Formula; Symmetry; System; Method; Remark; Highest Γ-point phonon frequency [cm-1]; measured
hafnium zirconate (HfZrO₄); P4̄m2, No. 115; uniaxial [110] strain of -1.6%; DFT-PBE; without LO-TO splitting; 654; -
CdZnS₂; R3m, No. 160; -; PET-MAD-S 1.6 (machine-learned potential); without LO-TO splitting; 329; -
GaAl₃N₄; P4̄m2, No. 115; -; BLYP; without LO-TO splitting; 784; -
LiAlS2; R3m; -; PET-OMat-S (machine-learned potential); without LO-TO splitting; 557; -
MnS; Fm-3m; -; DFT-PBE; "not the ground state; without LO-TO splitting"; 204; MnS (rock salt, Fm-3m): highest zone-centre phonon 185 cm⁻¹ (infrared reflectance)
B₂NP; P6̄m2, No. 187; -; rev-vdW-DF2; without LO-TO splitting; 1337; -
Ge₅Si; P3m1, No. 156; under biaxial strain of +2.25% in the (112̄0) plane; DFT-PBEsol; without LO-TO splitting; 366; -
w-indium mononitride; -; -; DFT-PBE; without LO-TO splitting; 538; InN (F-43m): highest zone-centre phonon 457 cm⁻¹ (film, Raman scattering)